Computed values

With r2SCAN, we obtain for Hf3Zr3PtPd (R3, no. 146) (superlattice with a 1 + 1 repeat) a volume of 20.0 Å³/atom.
Calculations on Zr4Co4NiPd (Pmmn, no. 59) (superlattice with a 2 + 2 repeat) with PBEsol yield a volume of 15.1 Å³/atom.
With PBEsol, we obtain for Pb3SeSI2 (P2/m, no. 10) (superlattice with a 2 + 2 repeat) a volume of 34.7 Å³/atom.
Calculations on ordered In0.5Ga0.5P (P3m1, no. 156) (superlattice with a 1 + 1 repeat) with GFN1-xTB (tight binding) yield a volume of 24.1 Å³/atom.
Calculations on TaNbWAl (P4mm, no. 99) (superlattice with a 1 + 1 repeat) with PET-MAD-S 1.6 (machine-learned potential) yield a volume of 16.8 Å³/atom.
With HSE06, we obtain for BaCo3Pb2 (P6/mmm, no. 191) (remark: doubtful: the cell isn't fully relaxed) a volume of 23.7 Å³/atom.
Calculations on AgPtCu2 (P2/m) (3 + 3 superlattice) with PET-OMat-S (machine-learned potential) yield a volume of 14.4 Å³/atom.
With EAM (force field), we obtain for TiNi4 (R-3m, no. 166) a volume of 12.3 Å³/atom.
With PBEsol, we obtain for Ni2BC (Amm2, no. 38) (superlattice with a 3 + 3 repeat) a volume of 8.0 Å³/atom.
Calculations on ZrCoGe (Pnma) with HSE06 yield a volume of 15.2 Å³/atom.
With PBEsol, we obtain for MoWCoNi (P4/mmm, no. 123) (superlattice with a 2 + 2 repeat) a volume of 12.8 Å³/atom.
Experimentally, TiCo3 (Pm-3m) has a volume of 11.80 Å³/atom (diffraction). With SevenNet-l3i5 (machine-learned potential), we obtain for L12 TiCo3 (Pm-3m, no. 221) a volume of 11.7 Å³/atom.
Measurements on MgAl2S4 (Pnma) find a volume of 19.10 Å³/atom (diffraction). With PET-OMAD-S (machine-learned potential), we obtain for MgAl2S4 (magnesium thioaluminate) (I-4, no. 82) a volume of 21.6 Å³/atom.
With rVV10, we obtain for YLuH2ClI3 (P3m1, no. 156) (superlattice with a 1 + 1 repeat) a volume of 24.5 Å³/atom.
With PET-OMat-S (machine-learned potential), we obtain for ordered Fe2In0.5Ga0.5 (P-3m1, no. 164) (superlattice with a 1 + 1 repeat) a volume of 13.7 Å³/atom.
When ZrO2 (P21/c) is measured, the volume is 11.72 Å³/atom (diffraction). With HSE06, we obtain for anatase-type zirconium dioxide a volume of 14.3 Å³/atom.
As measured, Ag (Fm-3m) has a volume of 17.06 Å³/atom (diffraction). Calculations on Ag (Im-3m) with rSCAN yield a volume of 17.4 Å³/atom.
Calculations on ordered Cd0.5Hg0.5P2 (F222, no. 22) with PET-OMAD-S (machine-learned potential) yield a volume of 21.8 Å³/atom.
With r2SCAN, we obtain for Cu3Ru3Ir2 (P-3m1, no. 164) (superlattice with a 2 + 2 repeat) a volume of 13.2 Å³/atom.
With r2SCAN, we obtain for ordered MgSi0.5Ge0.5O3 (C2/m, no. 12) (superlattice with a 1 + 1 repeat) a volume of 8.6 Å³/atom.
With r2SCAN, we obtain for NaCuBrI (P3m1) a volume of 30.9 Å³/atom.
With PET-MAD-S 1.6 (machine-learned potential), we obtain for Ag2AsPSe2 (Pmn2_1, no. 31) (superlattice with a 2 + 2 repeat) a volume of 24.3 Å³/atom.
Calculations on W2IrRh (Pmma, no. 51) (superlattice with a 2 + 2 repeat) with PET-OMat-S (machine-learned potential) yield a volume of 15.1 Å³/atom.
Calculations on Hf2CuPd (Pmm2, no. 25) (superlattice with a 3 + 3 repeat) with HSE06 yield a volume of 17.7 Å³/atom.